First-principles data

Compound, Space group, Case, Method, Remark, Result, measured
PbTeO4, Pbcn, -, r2SCAN, -, magnetic moment 0.0 μB per atom, -
ScMn6Ge6, P6/mmm, -, r2SCAN, -, density 7.31 g/cm³; energy above competing phases 1 meV/atom; cohesive energy 3.87 eV/atom; states at Fermi level 0.23 per eV per atom, -
Ir7Pt, Fm-3m, -, r2SCAN, -, formation energy 0.1 eV per atom, -
Bi7V8ReO32, P1, -, r2SCAN, -, volume 13 Å³ per atom, -
ZnAu2SiO4, Pc, -, r2SCAN, -, bulk modulus 91 GPa, -
HoNbO4, C2/c, -, r2SCAN, -, volume 12 Å³ per atom, -
Fe5Pt4, I4/mmm, (110) surface plane, RPBE, "on (110), next to Pt", barrier to splitting gaseous H2 in RPBE 0.16 eV; transition-state energy for splitting H2 in RPBE 0.16 eV, -
Ba2MgSn6, P-3m1, (20-21) surface plane, r2SCAN, -, adsorption energy of whole NH3 in r2SCAN -0.69 eV, -
TiTa2Mo, F-43m, (111) surface plane, r2SCAN, -, surface energy 2.6 J/m², -
HfTi2N4, Cmcm, (011) surface plane, r2SCAN, -, work function 5.7 eV, -
ordered CdSe0.5S0.5, P3m1, -, HSE06+D3, -, calculated least direct gap 1.78 eV; calculated band gap with spin-orbit coupling 1.67 eV; density 5.34 g/cm³; energy above competing phases 8 meV/atom, -
Pb15TiO17, Pmm2, Vac_Pb (q = 0), r2SCAN, -, change of the net moment by a vacancy 0.00 μB, -
Ba2Ge2Te5, Pna2_1, -, r2SCAN+rVV10, -, density 5.69 g/cm³; energy above competing phases -30 meV/atom; cohesive energy 3.82 eV/atom, "density 5.746 g/cm³ (orthorhombic, X-ray density)"
ZrFe2P2, I4/mmm, (001) surface plane, RPBE, -, adsorption energy of H by RPBE -0.34 eV; adsorption energy of N by RPBE -0.78 eV; adsorption energy of H less that of N by RPBE 0.442 eV, -
K2SrTh2Mo6O24, P-1, -, HSE06, -, volume 14 Å³ per atom, "volume 14.57 Å³/atom (293 K, diffraction)"
K2CaPbO4, P2/m, -, r2SCAN, -, electronic permittivity by r2SCAN 3.80, -
LaNiGa, P2_1/c, -, r2SCAN, -, magnetic moment 0.0 μB per atom, -
Zn3BeTe4, I-42m, "(110) surface plane, against: water", r2SCAN+rVV10, -, semilocal ionisation energy 5.39 eV; semilocal electron affinity 3.10 eV, -
K2SiAs2, Ibam, (010) surface plane, RPBE, relaxed again to a volume 11% larger than its try's, adsorption energy of O by RPBE 0.27 eV; adsorption energy of CO by RPBE -0.13 eV; adsorption energy of O less that of CO by RPBE 0.40 eV, -
Ca6MoO8, Fm-3m, -, r2SCAN+U+rVV10, -, volume 14 Å³ per atom, -
SrMg2V2O8, I4_1cd, -, r2SCAN, -, density 3.85 g/cm³; energy above competing phases -11 meV/atom; cohesive energy 5.81 eV/atom, -
Nd2CoMnO6, P2_1/c, -, r2SCAN+U, -, density 7.13 g/cm³; energy above competing phases -65 meV/atom, -
AgGaTe2, I-42d, -, r2SCAN+rVV10, -, density 5.96 g/cm³; energy above competing phases -25 meV/atom; cohesive energy 3.10 eV/atom, "density 6.08 g/cm³ (chalcopyrite, 298 K), cohesive energy 2.81 eV per atom (mass spectrometry)"
Ta2NbS6, P-31m, -, vdW-DF-cx, -, formation energy -1.1 eV per atom, -
BaMg2, P63/mmc, interstitial H, revTPSS, -, change of the cell's net moment with one H atom added 0.00 μB, -
ordered Cd0.2Zn0.8Te, I-4, -, r2SCANh, -, magnetic moment 0.0 μB per atom, -
Ta2W5, R-3m, -, r2SCAN, -, shear modulus 125 GPa; Young's modulus 328 GPa, -
LaAu2In4, Pnma, F_i, r2SCAN, -, binding energy of one added F atom 2.88 eV; volume that one added F atom takes up 15.8 Å³; change of the cell's net moment with one F atom added 0.00 μB, -
Ti3GeN2, P6_3/mmc, (10-12) surface plane, r2SCAN, -, surface energy 1.8 J/m², -
Sc2NbN3, I4/mmm, -, r2SCAN, -, shear modulus 179 GPa; Young's modulus 434 GPa, -
V3Mn3Si2, R32, -, r2SCAN, -, bulk modulus 87 GPa, -
Pd2AgAl, Fm-3m, (331) surface plane, r2SCAN, -, surface energy 1.4 J/m², -